Simulation summary

At the r2SCAN meta-GGA level, TaNb₂Rh₃ in P4/mmm, No. 123 shows a formation energy from the elements of -0.47 eV per atom.

When AlF3 (triclinic) is measured, the refractive index is 1.38 (at 589 nm). According to AM05, AlF3 in Pm-3m has an average high-frequency dielectric constant of 1.903, a long-wavelength index of refraction (isotropic average) of 1.379 and a birefringence (ne − no) of 0.000.

At the r2SCAN meta-GGA level, Nb2WMo3 in Cmm2 shows a lattice constant a of 3.188 Å, a unit-cell edge length b of 4.534 Å, a c-axis length of 13.61 Å, a calculated density of 11.10 g/cm^3 and a mean NN distance of 2.728 Å.

According to WC, BaPd2Ge in R-3m has an average DOS within approximately ±0.2 eV of the Fermi level of 0.606 states/eV per atom.

According to HSE06 hybrid DFT, potassium hexabromotellurate in I4/m, No. 87 (on the lattice of Rb2TeBr6) has a theoretical minimum direct energy gap of 3.188 eV.

At the HSE06 hybrid DFT level, KIF in I4/mmm shows a theoretical energy gap of 2.19 eV.

Measurements on unstrained ZnS (4-layer polytype, P63mc) find a volume of 19.81 Å³/atom (diffraction). According to WC, 4H-zinc sulfide in P6₃mc, No. 186 (-0.8% uniaxial strain along [0001]) has a volume of 19.0 Å^3/atom.

According to r²SCAN+rVV10, LuInSe₂ in R3m, No. 160 (+1% biaxial strain in the (0001) plane) has a volume of 27.4 Å^3/atom.

At the MS2 level, Sc₃TlIn₂Te₆ in C2/m, No. 12 shows a theoretical energy gap of 0.00 eV.

According to BEEF-vdW, HfZrIn in P4/nmm (-1.2% biaxial strain in the (110) plane) has a volume of 23.1 Å^3/atom.

According to AM05, HfNbSi₂O₇ in C2, No. 5 (on the lattice of HfVSi2O7) has an average DOS within approximately ±0.4 eV of the Fermi level of 0.414 states/eV per atom.

According to DFT (PBEsol), NbRh₂Cu in P4/mmm, No. 123 has a volume of 13.8 Å^3/atom.

According to DFT (PBEsol), MnCoNi4 in Pmm2 has a frequency of the lowest Γ-point optical mode (negative values denote imaginary frequencies) of 107.4 cm⁻¹.

At the PBEsol+SOC level, TiPd₇ in Fm-3m, No. 225 shows an average DOS within approximately ±0.2 eV of the Fermi level of 1.121 states/eV per atom.

According to DFT (PBEsol), Pb₇S₂Se₂Te₃ in C2/m, No. 12 (remark: doubtful: the gap is so narrow that the bands may be inverted) has an electron effective mass of 0.12 m_0.

According to r2SCAN meta-GGA, Li₂HfBr₆ in R-3, No. 148 has an average high-frequency dielectric constant of 3.397, a long-wavelength index of refraction (isotropic average) of 1.843 and a birefringence (ne − no) of -0.120.

At the HSE06 hybrid DFT level, MgY₃O in Pm-3m, No. 221 (remark: without LO-TO splitting) shows a highest Γ-point phonon frequency of 350 cm⁻¹.

According to PET-OMAD-S (machine-learned potential), Cu2Al3 in P-3m1 has a volume of 14.5 Å^3/atom.

At the DFT (PBEsol) level, SrCoO6Br in P312 (-1% uniaxial strain along [0001]) shows an elastic strain energy of 0.487 meV atom⁻¹ and a σ (uniaxial, tension positive) of -1.250 GPa.

At the mBEEF level, ZnLaPt₂Al₂ in P-3m1, No. 164 shows a theoretical energy gap of 0.00 eV.

According to r2SCAN meta-GGA, TiNb₅Al₂C₄ in P3m1, No. 156 has a volume of 13.4 Å^3/atom.

At the HSE06 hybrid DFT level, AgAlGeO₄ in I-4, No. 82 shows a theoretical minimum direct energy gap of 3.916 eV.

Experiment gives unstrained SiC (P63mc) a volume of 10.34 Å³/atom (diffraction). According to PET-OMAD-S (machine-learned potential), 2H-silicon carbide (-0.75% biaxial strain in the (11-20) plane) has a volume of 10.2 Å^3/atom.

At the rev-vdW-DF2 level, NbWSiC3 in P3m1 shows a formation energy from the elements of 0.21 eV per atom.